Computed values

Compound	Space group	System	measured	Functional	Remark	Result
anatase-type zirconia	I4_1/amd, no. 141	-	ZrO2 (P21/c): volume = 11.72 Å³/atom (diffraction)	SevenNet-0 (machine-learned potential)	-	mean atomic volume 14.9 Å3/atom
CrFeCo4Ge2	R-3m, no. 166	-	-	DFT-PBE	doubtful: the average over energy may be far from the value at the Fermi level itself, and can even change the other way	mean density of states in a window of roughly ±0.2 eV centred on EF 0.420 states/eV per atom; spin polarization around the Fermi energy 49.53 %
Zn2Hg2S3Se	R3m	-	-	MACE-MPA-0 (machine-learned potential)	-	frequency of the lowest Γ-point optical mode (negative values denote imaginary frequencies) 24.61 1/cm
Al2InGaO6	R3	-1% biaxial strain in the (0001) plane	-	DFT-PBE	-	mean atomic volume 9.9 Å3/atom
TaNb2PO10	P4mm	-	-	DFT-PBEsol	-	ρ 3.996 g/cc; mean distance to the closest neighbouring atom 1.777 Å; lattice parameter a 5.025 Å; cell parameter along the c axis 9.179 Å; average distance from the P site to its 5 nearest neighbors 1.651 Å
TaNb3As2N2	Cm	-	-	DFT-PBEsol	-	average distance from the N site to its 6 nearest neighbors 2.284 Å
Ca2Mg2OF6	Pmmn, no. 59	biaxially strained by +2% in the (001) plane, cell otherwise fixed	-	PBE+D3(BJ)	-	conduction-band effective mass 0.50 m_0
Ga2AlNAs2	I-4m2	-	-	DFT-PBEsol	-	heat of formation -0.19 eV/atom
CdZn5O6	Cm, no. 8	-	-	DFT-PBEsol	-	lattice parameter a 12.09 Å; unit cell dimension b 3.282 Å; cell parameter along the c axis 7.829 Å; ρ 5.921 g/cc; mean distance to the closest neighbouring atom 1.987 Å; conventional unit cell angle β 104.9 degrees
AlB2N3	P3m1, no. 156	-	-	DFT (LDA)	doubtful	mean density of states in a window of roughly ±0.4 eV centred on EF 0.182 states/eV per atom
GeSnO4	P-6m2, no. 187	-	-	MACE-MPA-0 (machine-learned potential)	-	heat of formation -1.51 eV/atom
AlSbFe2O6	R3	-	-	DFT-PBE	-	magnetization M 0.00 Bohr magnetons per atom
SrBi2O6	P-31m, no. 162	uniaxial strain ∥ [0001]: +3%	-	DFT-PBEsol	-	frequency of the lowest Γ-point optical mode (negative values denote imaginary frequencies) 81.14 1/cm; one-third of the trace of the high-frequency dielectric tensor 4.376; n_avg (long-wavelength limit, mean over directions) 2.092
CoCuSi2	Pmn2_1, no. 31	-1.5% equibiaxial strain in (100)	-	DFT-PBE	-	lattice parameter a 3.483 Å; unit cell dimension b 5.095 Å; cell parameter along the c axis 5.577 Å; ρ 5.994 g/cc; mean distance to the closest neighbouring atom 2.286 Å; minimum distance from Cu to its nearest neighbors 2.272 Å
Ni2GeSi	Pmm2, no. 25	-	-	PET-OMat-S (machine-learned potential)	-	mean atomic volume 12.4 Å3/atom
GeSiO4	Cmmm, no. 65	-1.5% equibiaxial strain in (001)	-	PBE0@PBE	-	calculated direct gap Eg,dir 6.046 eV
Y3Sc2InN6	Cm, no. 8	-	-	SevenNet-l3i5 (machine-learned potential)	-	frequency of the lowest Γ-point optical mode (negative values denote imaginary frequencies) 100.8 1/cm
KNbH3	Pm-3m	-	-	DFT-PBE	-	mean atomic volume 12.6 Å3/atom
PtSSe	-	sheet	-	DFT-PBE	-	heat of formation -0.36 eV/atom
Fe2Mo	P6_3/mmc, no. 194	+3% equibiaxial strain in (10-10)	-	PET-OMat-S (machine-learned potential)	-	total energy per atom referenced to zero strain 22.17 meV per atom; mean in-plane stress (negative in compression) 9.733 GPa
bismuth niobate	Cmmm, no. 65	-	BiNbO4 (Pnna): band gap = 3.08 eV (powder, diffuse reflectance)	DFT-r2SCAN	-	calculated VBM–CBM gap 1.68 eV
CrFeBr4	-	sheet	-	DFT-PBE	not the ground state	magnetization M 1.22 Bohr magnetons per atom
CoFe	P-6m2, no. 187	under uniaxial strain of +2% in the [0001] direction, other dimensions fixed	-	MEAM (force field)	-	total energy per atom referenced to zero strain 5.347 meV per atom; stress along the uniaxial loading direction (positive for tension) 7.295 GPa
cubic perovskite CsCdF3	Pm-3m	-	-	DFT-r2SCAN	-	conduction-band effective mass 0.42 m_0
CdZnSe2	P3m1, no. 156	-	-	DFT-PBEsol	-	heat of formation -0.59 eV/atom
SnGeSeTe	Pmn2_1, no. 31	-3% equibiaxial strain in (010)	-	rev-vdW-DF2	-	lattice parameter a 4.076 Å; unit cell dimension b 12.01 Å; cell parameter along the c axis 4.337 Å; ρ 6.224 g/cc; mean distance to the closest neighbouring atom 2.768 Å; minimum distance from Sn to its nearest neighbors 2.761 Å
NaTi2O3	P-3m1, no. 164	uniaxial strain ∥ [11-20]: -2.4%	-	MACE-MPA-0 (machine-learned potential)	-	mean atomic volume 10.4 Å3/atom
Cd4Zn2S3Se3	P3m1	+4.5% shear strain between [11-20] and [0001]	-	HSE06@PBE	-	calculated VBM–CBM gap 1.60 eV
CuInSn2O6	Pmm2, no. 25	under uniaxial strain of +2.4% in the [001] direction, other dimensions fixed	-	HSE03	-	magnetization M 0.01 Bohr magnetons per atom
PtNi3Ge4	P21/m	-	-	MACE-MPA-0 (machine-learned potential)	-	heat of formation -0.34 eV/atom
MoSSe	Cm	-1.2% biaxial strain in the (100) plane	-	PBE+D3(BJ)	-	harmonic mean of the directional hole effective masses 0.897 m_0; total energy per atom referenced to zero strain 4.498 meV per atom; mean in-plane stress (negative in compression) -3.125 GPa
ZrPtGe	F-43m, no. 216	-	-	HSEsol	-	calculated VBM–CBM gap 1.54 eV